Cu2Sb-type Mn₂Sb was studied in DFT (PBE), where its DOS near EF (about ±0.4 eV) equals 0.863 states/eV per atom and its largest local spin magnetic moment μ_spin equals 3.189 μB. In the lab, it shows an ordered moment of 2.1 μB (Cu2Sb type, for Mn, Mn1 site, antiparallel to Mn2).
Within DFT (PBEsol), monoclinic Rh₆ScC₂S₂ [Pm, no. 6] (biaxial ε∥ = +2%, (100) plane) is found to have a DOS near EF (about ±0.4 eV) of 0.575 states/eV per atom, an E_strain of 4.313 meV atom⁻¹ and a half-trace of the in-plane stress tensor (compression negative) of 2.459 GPa.
Within DFT (PBE), monoclinic Ir₇PtGe₇Si [Cm, no. 8] (constrained to the PtNi₇Ge₇Si lattice) is found to have a DOS near EF (about ±0.4 eV) of 0.367 states/eV per atom.
Within DFT (PBE), hexagonal Co₂Li₉Ca [P6/mmm, no. 191] is found to have a DOS near EF (about ±0.4 eV) of 0.706 states/eV per atom, an electron spin polarization in an energy window around EF of -38.33 % and a largest local spin magnetic moment μ_spin of 1.332 μB.
monoclinic WTaSe₄ [C2/m, no. 12] (+2% [001] uniaxial strain) was studied in PBE+D3(BJ) (remark: doubtful), where its DOS near EF (about ±0.4 eV) equals 0.453 states/eV per atom.
Within DFT (PBEsol), goethite (HFeO₂) (non-spin-polarized) is found to have a DOS near EF (about ±0.4 eV) of 0.742 states/eV per atom.
Within AM05, monoclinic Ti₂ZrHfSi₈ [Cm, no. 8] is found to have a DOS near EF (about ±0.4 eV) of 0.280 states/eV per atom.
monoclinic TiCrCN [Cm, no. 8] (biaxial ε∥ = +1.2%, (001) plane) was studied in DFT (LDA), where its DOS near EF (about ±0.4 eV) equals 0.522 states/eV per atom and its largest local spin magnetic moment μ_spin equals 1.523 μB.
orthorhombic Al₃MgB₈ [Pmmm, no. 47] was studied in DFT (r2SCAN), where its DOS near EF (about ±0.4 eV) equals 0.091 states/eV per atom, its VRH shear modulus G equals 109.3 GPa and its Hill Young's modulus EH equals 275.2 GPa.
hexagonal W₂NbC₃ [P6̄m2, no. 187] (ordered, space group P3m1, 33% unlike pairs) was studied in DFT (r2SCAN) (remark: doubtful), where its DOS near EF (about ±0.4 eV) equals 0.284 states/eV per atom.
Within DFT (r2SCAN), Ta2NbPSe10 [Pmm2] is found to have a DOS near EF (about ±0.4 eV) of 0.432 states/eV per atom.
trigonal B₂NP [P3m1, no. 156] was studied in GFN1-xTB (tight binding), where its DOS near EF (about ±0.4 eV) equals 0.202 states/eV per atom.
Within DFT (LDA), L10 PtFe [P4/mmm] is found to have a DOS near EF (about ±0.4 eV) of 1.329 states/eV per atom and a largest local spin magnetic moment μ_spin of 2.756 μB. As measured, it has an ordered moment of 2.8 μB (for Fe, by neutron diffraction, on a bulk sample).
Ta5CrC6 [C2/m] was studied in DFT (PBEsol), where its DOS near EF (about ±0.4 eV) equals 0.406 states/eV per atom, its electron spin polarization in an energy window around EF equals 16.92 % and its largest local spin magnetic moment μ_spin equals 1.826 μB.
orthorhombic MnTe [Cmcm, no. 63] was studied in DFT (r2SCAN), where its DOS near EF (about ±0.4 eV) equals 0.185 states/eV per atom and its largest local spin magnetic moment μ_spin equals 4.179 μB. Experimentally, MnTe (NiAs type, P63/mmc) has an ordered moment of 5 μB (for Mn).
Within DFT (LDA), cubic AlMn₂Nb [Fm3̄m, no. 225] (non-spin-polarized) is found to have a DOS near EF (about ±0.4 eV) of 1.328 states/eV per atom.
Within r2SCAN+D3(BJ), orthorhombic ZrHf₄Ta₃Si₈ [Pmm2, no. 25] is found to have a DOS near EF (about ±0.4 eV) of 0.437 states/eV per atom.
rock-salt TaN was studied in DFT (PBE), where its DOS near EF (about ±0.4 eV) equals 0.411 states/eV per atom.
Within LAK, AlV₄C₃ MAX phase [P6₃/mmc, no. 194] (biaxial ε∥ = +3%, (0001) plane) is found to have a DOS near EF (about ±0.4 eV) of 0.478 states/eV per atom.
Within revPBE, ZrN [P63/mmc] (started as wurtzite) is found to have a DOS near EF (about ±0.4 eV) of 0.430 states/eV per atom and a ΔE relative to the NiAs-type structure of -195.9 meV atom⁻¹.
CoNi3Si8 [Cmmm] (+1% biaxial strain in the (001) plane) was studied in DFT (PBE), where its DOS near EF (about ±0.4 eV) equals 0.201 states/eV per atom.
FeCl2 [C2/m] was studied in WC (remark: not the ground state; doubtful), where its DOS near EF (about ±0.4 eV) equals 0.905 states/eV per atom.
Within DFT (LDA), trigonal Ni₄Co₃Ge₄ [P3m1, no. 156] (biaxial ε∥ = +1%, (112̄0) plane) is found to have a DOS near EF (about ±0.4 eV) of 0.852 states/eV per atom.
Within rev-vdW-DF2, tetragonal AlAuS₂ [P4/mmm, no. 123] is found to have a DOS near EF (about ±0.4 eV) of 0.324 states/eV per atom, a VRH shear modulus G of 39.63 GPa, a Hill Young's modulus EH of 104.8 GPa, an elastic constant C11 of 145.1 GPa, an elastic constant C12 of 84.33 GPa and an elastic constant C13 of 56.87 GPa.
tetragonal PbSiGe₂ [P4̄m2, no. 115] (P222 site ordering) was studied in DFT (r2SCAN) (remark: doubtful), where its DOS near EF (about ±0.4 eV) equals 0.099 states/eV per atom.
Within DFT (PBEsol), hexagonal WZrN₂ [P6̄, no. 174] (biaxial ε∥ = -1%, (0001) plane) is found to have a DOS near EF (about ±0.4 eV) of 0.156 states/eV per atom, an E_strain of 4.541 meV atom⁻¹ and a half-trace of the in-plane stress tensor (compression negative) of -6.382 GPa.
orthorhombic FeMnTa [Amm2, no. 38] (-3% uniaxial deformation along [100], cell otherwise fixed) was studied in DFT (PBEsol), where its DOS near EF (about ±0.4 eV) equals 1.277 states/eV per atom, its electron spin polarization in an energy window around EF equals -1.23 %, its largest local spin magnetic moment μ_spin equals 0.301 μB, its E_strain equals 16.74 meV atom⁻¹ and its uniaxial stress (+ tensile, − compressive) equals -14.70 GPa.
tetragonal Na₃LaBa₂O₆ [P4/mmm, no. 123] was studied in DFT (PBE) (remark: doubtful), where its DOS near EF (about ±0.4 eV) equals 0.735 states/eV per atom.
Within PW91, orthorhombic CrVW₂N₄ [Pmm2, no. 25] (+2% [100] uniaxial strain) is found to have a DOS near EF (about ±0.4 eV) of 0.556 states/eV per atom.
Within SCAN, Sn3Si4C5Ge2 [Cm] (at 4.5 GPa) is found to have a DOS near EF (about ±0.4 eV) of 0.144 states/eV per atom.
Within DFT (PBEsol), orthorhombic NiCo₂NbSi₂ [Pmn2₁, no. 31] (constrained to the VCo₂NiSi₂ lattice) is found to have a DOS near EF (about ±0.4 eV) of 0.678 states/eV per atom.
Within DFT (PBE), WSiC2 [P3m1] (P3m1 order with 38% unlike pairs) is found to have a DOS near EF (about ±0.4 eV) of 0.362 states/eV per atom.